Simulation summary

RbC₂N₃ (P2₁/c)
functional: r2SCAN meta-GGA
theoretical minimum direct band gap: 4.32 eV

lithium strontium lead chloride (Li₂SrPbCl₆) (R3)
functional: HSE06 hybrid DFT
theoretical minimum direct band gap: 4.89 eV
theoretical energy gap including spin-orbit interaction: 4.39 eV
theoretical minimum vertical band gap in the presence of SOC: 4.39 eV

Na₂HBO₂ (Cmcm)
functional: r2SCAN meta-GGA
theoretical minimum direct band gap: 5.27 eV

PtAt₂Br₂ (Cmmm)
functional: HSE06 hybrid DFT
theoretical minimum direct band gap: 0.89 eV
theoretical energy gap including spin-orbit interaction: 0.15 eV
theoretical minimum vertical band gap in the presence of SOC: 0.53 eV

Cu₂GdLaO₂S₂ (P4mm)
functional: HSE06 hybrid DFT
theoretical minimum direct band gap: 2.75 eV

manganese vanadium oxide (MnVO₄) (Imma)
functional: HSE06 hybrid DFT
theoretical minimum direct band gap: 3.02 eV

rubidium potassium phosphide (Rb₂K₂P₃) (Cmcm)
functional: HSE06 hybrid DFT
theoretical minimum direct band gap: 0.71 eV

Rh2O3(II)-type In₂O₃
functional: GW (G₀W₀@r²SCAN)
theoretical minimum direct band gap: 2.68 eV
QP weight at the VBM: 0.76
QP weight at the CBM: 0.83
theoretical energy gap including spin-orbit interaction: 2.68 eV
theoretical minimum vertical band gap in the presence of SOC: 2.68 eV
experiment: In2O3 (bixbyite): band gap = 2.9 eV (direct, dipole-forbidden); In2O3 (cubic, Ia-3): band gap = 2.8 eV (direct)

cadmium platinum tin oxide (CdPtSn₂O₆) (Cmmm)
functional: HSE06 hybrid DFT
theoretical minimum direct band gap: 1.47 eV
theoretical energy gap including spin-orbit interaction: 0.11 eV
theoretical minimum vertical band gap in the presence of SOC: 1.17 eV

ZnV2O6 (P-31m)
functional: HSE06 hybrid DFT
theoretical minimum direct band gap: 2.87 eV
theoretical energy gap including spin-orbit interaction: 2.74 eV
experiment: ZnV2O6 (C2/m): smallest direct gap = 2.6 eV (powder, diffuse reflectance), band gap = 2.09 eV (powder, diffuse reflectance)

C₁₀H₄I₂ (P2₁/c)
functional: r²SCAN+rVV10
theoretical minimum direct band gap: 2.77 eV
theoretical energy gap including spin-orbit interaction: 2.72 eV

IrCs₂Te₃O₁₂ (C2/m)
functional: HSE06 hybrid DFT
theoretical minimum direct band gap: 1.55 eV

RaCuP2O7 (P-1)
functional: r²SCAN+U
theoretical minimum direct band gap: 2.60 eV
theoretical energy gap including spin-orbit interaction: 2.56 eV

Cu2In2Te3S (C2)
functional: HSE06 hybrid DFT
theoretical minimum direct band gap: 0.99 eV
theoretical energy gap including spin-orbit interaction: 0.82 eV
theoretical minimum vertical band gap in the presence of SOC: 0.82 eV

indium rhodium iodide (InRhI₆) (C2)
functional: HSE06 hybrid DFT
theoretical minimum direct band gap: 2.34 eV
theoretical energy gap including spin-orbit interaction: 1.81 eV
theoretical minimum vertical band gap in the presence of SOC: 2.01 eV

sodium copper gold phosphide (Na₄CuAuP₂) (C2/m)
functional: HSE06 hybrid DFT
theoretical minimum direct band gap: 1.14 eV
theoretical energy gap including spin-orbit interaction: 0.99 eV
theoretical minimum vertical band gap in the presence of SOC: 1.10 eV

TlSc(SO4)2 (C2/m)
functional: r2SCAN meta-GGA
theoretical minimum direct band gap: 5.04 eV
theoretical energy gap including spin-orbit interaction: 5.04 eV

Am₂O₆S (C2/c)
functional: HSE06 hybrid DFT
theoretical minimum direct band gap: 2.52 eV

strontium erbium fluoride (SrErF₅) (C2/c)
functional: HSE06 hybrid DFT
remark: 4f levels left out
theoretical minimum direct band gap: 9.55 eV

KMgBi (P4/nmm)
functional: HSE06 hybrid DFT
theoretical minimum direct band gap: 1.05 eV
theoretical energy gap including spin-orbit interaction: 0.44 eV
theoretical minimum vertical band gap in the presence of SOC: 0.44 eV
experiment: band gap = 0.02 eV (single crystal, 5.2 K, scanning tunnelling spectroscopy)

MnLi₃SbO₆ (C2)
functional: r²SCAN+U
theoretical minimum direct band gap: 3.05 eV
theoretical energy gap including spin-orbit interaction: 2.98 eV

calcium cadmium osmium oxide (Ca₂CdOsO₆) (R3)
functional: HSE06 hybrid DFT
theoretical minimum direct band gap: 1.03 eV

BaCaSe2 (R3m)
functional: HSE06 hybrid DFT
theoretical minimum direct band gap: 3.29 eV
theoretical energy gap including spin-orbit interaction: 2.77 eV

ZnIO₄H (Cc)
functional: HSE06 hybrid DFT
theoretical minimum direct band gap: 5.21 eV
theoretical energy gap including spin-orbit interaction: 4.88 eV
theoretical minimum vertical band gap in the presence of SOC: 5.08 eV

C₁₅H₉N₃O₂ (P1̄)
functional: HSE06 hybrid DFT
theoretical minimum direct band gap: 3.38 eV
theoretical energy gap including spin-orbit interaction: 3.33 eV

C₄H₁₂AlN (P2₁/c)
functional: HSE06 hybrid DFT
theoretical minimum direct band gap: 6.68 eV
theoretical energy gap including spin-orbit interaction: 6.50 eV

La2CoAlO6 (R-3)
functional: HSE06 hybrid DFT
theoretical minimum direct band gap: 3.99 eV
theoretical energy gap including spin-orbit interaction: 3.98 eV

strontium indium technetium oxide (Sr₂InTcO₆) (P2₁/c)
functional: HSE06 hybrid DFT
theoretical minimum direct band gap: 1.52 eV

thallium uranium chloride (TlUCl₅) (C2/c)
functional: HSE06 hybrid DFT
theoretical minimum direct band gap: 3.33 eV

Rb3KMg2H8 (P-3m1)
functional: HSE06 hybrid DFT
theoretical minimum direct band gap: 5.18 eV
theoretical energy gap including spin-orbit interaction: 4.94 eV

double perovskite ReLa₂LiO₆
functional: HSE06 hybrid DFT
theoretical minimum direct band gap: 1.65 eV

In₄SbS₈ (Cm)
functional: HSE06 hybrid DFT
theoretical minimum direct band gap: 0.56 eV